First-principles data

1. Ba2TiNbO6 (Fm-3m): PBE computed band gap 0.00 eV
2. Au5CuSn6 (P-3m1): optB88-vdW density of states within about 0.4 eV of the Fermi level 0.352 states/eV per atom
3. 1T-platinum(IV) selenide, sheet, 4-layer stack: LDA (remark: doubtful) density of states within about 0.2 eV of the Fermi level 0.184 states/eV per atom
4. CoZnOS (P3m1), (11-20) surface, 3.4 Å film: PBEsol mean distance to the nearest neighbour 1.938 Å, distance between the film's outermost nuclei 2.835 Å, shortest distance between two atoms 1.820 Å
5. monoclinic Nb6C5 (C2/m): PET-OMAD-S (machine-learned potential) volume 12.0 Å³/atom [experiment: volume = 12.00 Å³/atom (diffraction)]
6. Ga2InN3 (P3m1), mercury substituting for indium, 1/4 substitution: PBEsol computed widest gap near the Fermi level 0.221 eV, computed gap between filled and empty levels 0.000 eV
7. NaBeAs(11-20) surface (P63/mmc), 5.7 Å thin film: LAK (remark: doubtful: it includes the strain energy of another functional's geometry) surface energy 0.92 J/m2
8. ScInN2 (P3m1), neutral oxygen interstitial defect, vs. pure elements, 36 atoms/cell: rSCAN (remark: doubtful: it includes the strain energy of another functional's geometry) formation energy 0.39 eV
9. RuCuAl (Fmmm), neutral copper-site vacancy, vs. pure elements, 24 atoms/cell: PBEsol formation energy 0.69 eV
10. SnGe (P3m1), Pb substituting for Sn, 1 in 18: PBE substitution energy 0.50 eV
11. Sn3CGe2 (P3m1), neutral germanium-on-carbon antisite defect, calculated in a cell of 24 atoms: r²SCAN density of states within about 0.4 eV of the Fermi level 0.115 states/eV per atom
12. B3N2As (Imm2): PBE (remark: doubtful: the gap is so narrow that the bands may be crossed or inverted) computed smallest direct gap 0.020 eV